DFT results

Task: estimate the HSE06@PBE result for rhombohedral WO₂ (tungsten(IV) oxide) (R3m).
Answer: theoretical smallest direct gap 2.158 eV

When PbS (Fm-3m) is measured, the shear modulus is 34.3 GPa (isotropic-solid value), the Young's modulus is 70.4 GPa (ultrasonic pulse echo), the C11 is 127 GPa (rock salt, 300 K), the C12 is 29.8 GPa (galena, single crystal, 298 K) and the C44 is 24.8 GPa (cubic).
Q: What does LDA give for galena (lead sulphide) (Fm3̄m)?
A: The shear modulus (Hill average) is 36.14 GPa, the Young's modulus (Hill average) is 91.67 GPa, the elastic constant C11 is 164.6 GPa, the elastic constant C12 is 16.55 GPa and the elastic constant C44 is 21.36 GPa.

Q: What does PBEsol give for trigonal ordered In₀.₅Al₀.₅Sb (P3m1)?
A: The shear modulus (Hill average) is 24.58 GPa, the Young's modulus (Hill average) is 63.03 GPa, the elastic constant C11 is 85.57 GPa, the elastic constant C12 is 31.99 GPa and the elastic constant C13 is 26.85 GPa.

Task: estimate the PBEsol result for a sheet of PdNb2S6.
Answer: lattice constant a 3.231 Å, lattice constant b 17.95 Å, mean distance to the nearest neighbour 2.389 Å and height between the outermost atoms 3.649 Å

Q: What does PBEsol give for tetragonal Mn₂As (dimanganese arsenide) (P4/nmm) (-2.4% uniaxial deformation along [110])?
A: The net magnetic moment is 1.60 μB per atom.

Task: estimate the PBEsol result for trigonal thallium gallium aluminum antimonide (TlGaAlSb₃) (P3m1).
Answer: volume 31.4 Å³ per atom

Q: What does PBEsol give for LiIn3O2 (R-3m) (remark: without LO-TO splitting)?
A: The highest zone-center phonon frequency is 832 cm⁻¹.

Q: What does r2SCAN give for TaZrCu (I4mm)?
A: The formation energy is 0.05 eV per atom.

Task: estimate the BLYP result for Ni2Cu3Al3 (P4mm) (at 10 GPa).
Answer: theoretical band gap 0.00 eV

Experiment gives Sn3N4 (γ, spinel, Fd-3m) at ambient pressure a density of 7.42 g/cm³.
Q: What does PBEsol give for cubic Sn₃N₄ (tritin tetranitride) (I4̄3d) (under 20 GPa)?
A: The lattice constant a is 6.800 Å, the density is 8.708 g/cm³ and the mean distance to the nearest neighbour is 2.075 Å.

Q: What does MACE-MPA-0 (machine-learned potential) give for monoclinic AlNbO₄ (aluminum orthoniobate) (P2₁) (remark: without LO-TO splitting)?
A: The highest zone-center phonon frequency is 798 cm⁻¹.

In the lab, MnTe (P63/mmc) shows a volume of 25.70 Å³/atom (300 K, diffraction).
Q: What does SevenNet-l3i5 (machine-learned potential) give for α-manganese monotelluride (P6₃/mmc) (remark: doubtful: it relaxed to a cell whose proportions differ from the given one's by over 8%)?
A: The volume is 22.8 Å³ per atom.

Task: estimate the optB88-vdW result for monoclinic ordered Ge₁.₅Si₁.₅N₄ (Pm).
Answer: volume 11.8 Å³ per atom

Task: estimate the r2SCAN result for tetragonal Ni₄CuSn₅ intermetallic (P4/m).
Answer: formation energy 0.16 eV per atom

Q: What does PBEsol give for rhombohedral InGa₄P₄Sb (R3m) (-1% uniaxial deformation along [0001])?
A: The volume is 22.6 Å³ per atom.

Task: estimate the LDA result for trigonal tungsten molybdenum rhenium sulfide (W₂MoReS₈) (P3m1) (shear strain of +1.5% between the [11̄00] and [0001] directions).
Answer: theoretical band gap 0.00 eV

Q: What does PBEsol give for TiCuAl2 (Cmmm) (on the lattice of TiTaAl2)?
A: The density of states within about 0.2 eV of the Fermi level is 0.746 states/eV per atom, the mean Fermi velocity is 3.574 10⁵ m/s, the largest spin moment on one atom is 0.000 μB, the Drude plasma energy (mean over directions) is 4.684 eV and the resistivity times mean free path, ρλ (mean over directions) is 10.68 10⁻¹⁶ Ω m².

In experiments on unstrained LiFeS2O8 (P21/c), the ordered moment is 4.33 μB (for Fe, 1.85 K, neutron powder diffraction).
Q: What does mBJ give for monoclinic LiFeS₂O₈ (C2/m) ((100)-plane biaxial strain: +1.5%)?
A: The largest spin moment on one atom is 4.241 μB.

Q: What does PBEsol give for beta-tantalum heminitride?
A: The density of states within about 0.2 eV of the Fermi level is 0.334 states/eV per atom.

In the lab, SnSe2 (trigonal, P-3m1) shows an electron mass of 0.4 m_e.
Task: estimate the RPBE result for tetragonal SnSe₂ (stannic selenide) (I4̄2d) (remark: doubtful).
Answer: mean electron effective mass 0.36 electron masses

Q: What does LDA give for MoCoSi (P-62m) (+0.75% uniaxial strain along [11-20])?
A: The theoretical band gap is 0.00 eV.

Q: What does optB88-vdW give for orthorhombic lanthanum titanium niobium oxide (LaTi₂NbO₇) (Cmcm) (using the LaY₂NbO₇ cell parameters)?
A: The net magnetic moment is 0.16 μB per atom.

Q: What does PBEsol give for tetragonal BaSrTi₂O₆ (BST 50/50) (I4mm) (remark: doubtful)?
A: The hole mass (harmonic mean over directions) is 1.149 m_e.

Task: estimate the PBEsol result for monoclinic Hg₄Te₂SeS (Cm).
Answer: theoretical band gap 0.88 eV

Q: What does PBEsol give for triclinic yttrium cobalt bromide (Y₆CoBr₁₀) (P1̄) (under uniaxial strain of -3% in the [100] direction, other dimensions fixed) (remark: doubtful: the gap is so narrow that the bands may be crossed or inverted)?
A: The theoretical band gap is 0.03 eV.

Task: estimate the PET-MAD-S 1.6 (machine-learned potential) result for α-moly disilicide (under uniaxial strain of +2.4% in the [001] direction, other dimensions fixed).
Answer: lowest optical phonon at the zone centre (negative if imaginary) 253.4 cm⁻¹

Q: What does PBEsol give for La2AlGaS6 (P4/mmm) (remark: doubtful)?
A: The density of states within about 0.2 eV of the Fermi level is 0.164 states/eV per atom.

Task: estimate the PBE result for hexagonal ordered Ge₀.₅Si₀.₅C (P6₃mc).
Answer: static dielectric constant 10.9

Task: estimate the PBE result for trigonal CoCu₂ intermetallic (P3̄m1) (using the PtCu₂ cell parameters).
Answer: net magnetic moment 0.57 μB per atom

Q: What does GFN1-xTB (tight binding) give for monoclinic Mo₄S₃Se₄Te (Cm) (remark: doubtful: it relaxed to a cell whose proportions differ from the given one's by over 8%)?
A: The theoretical band gap is 0.88 eV.

When CaMg2Bi2 (P-3m1) is measured, the volume is 29.76 Å³/atom (diffraction).
Task: estimate the r2SCAN+D3(BJ) result for trigonal CaMg₂Bi₂ intermetallic (P3̄m1).
Answer: volume 29.6 Å³ per atom

Task: estimate the r2SCAN result for Fe6WO12 (P1).
Answer: net magnetic moment 0.00 μB per atom